DFT (r2SCAN) predicts that GeSi2O6 (C2) (+1% biaxial strain in the (001) plane) has a volume per atom of 13 A^3/atom.
LAK predicts that GeMo₂Si₇W₂ (P4mm, tetragonal) has a volume per atom of 14 A^3/atom.
DFT-PBEsol predicts that GeO₄Si (Fmmm, orthorhombic) (at 4 GPa) has a volume per atom of 19 A^3/atom.
DFT-PBE predicts that defect chalcopyrite cadmium indium selenide (I4̄, tetragonal) (+1.2% biaxial strain in the (100) plane) has a volume per atom of 31 A^3/atom.
DFT-PBEsol predicts that Ge₂Si₃Sn (P3m1, trigonal) has a volume per atom of 23 A^3/atom.
DFT-PBE predicts that Fe2CoPd (P4/mmm) has a volume per atom of 13 A^3/atom.
MACE-MPA-0 (machine-learned potential) gives HfMoN₂ (P6̄m2, hexagonal) (-3% uniaxial strain along [1-100]) a volume per atom of 11 A^3/atom.
DFT-PBEsol gives As₃Ga₄Sb (P4̄3m, cubic) a volume per atom of 24 A^3/atom.
DFT-PBEsol gives zinc-blende indium(III) phosphide (F4̄3m, cubic) (-2% uniaxial strain along [111]) a volume per atom of 25 A^3/atom. In the lab, unstrained InP (F-43m) shows a volume of 25.03 Å³/atom (diffraction).
DFT-PBE gives zirconium mononitride (P6₃/mmc, hexagonal) (started as P-3m1) a volume per atom of 12 A^3/atom. As measured, ZrN (Fm-3m) has a volume of 11.99 Å³/atom (diffraction).
rigid-ion Morse (force field) gives tetragonal calcium titanium oxide perovskite (+1.2% biaxial strain in the (001) plane) a volume per atom of 11 A^3/atom. Experimentally, unstrained CaTiO3 (I4/mcm) has a volume of 11.76 Å³/atom (298 K, diffraction).
LAK predicts that AlMoTi (F4̄3m, cubic) has a volume per atom of 20 A^3/atom.
PET-OMat-S+D3(BJ) (machine-learned potential) predicts that Bi₆Se₅Te (P3m1, trigonal) (+1% biaxial strain in the (0001) plane) has a volume per atom of 30 A^3/atom.
DFT-PBE gives Mg₂O₆SiTi (R3, rhombohedral) (-1.6% biaxial strain in the (10-10) plane) a volume per atom of 10 A^3/atom.
DFT (LDA) gives trigonal tellurium a volume per atom of 31 A^3/atom. When it is measured, the volume is 34.00 Å³/atom (diffraction).
SCAN predicts that MgCdZn2O4 (Pm) has a volume per atom of 13 A^3/atom.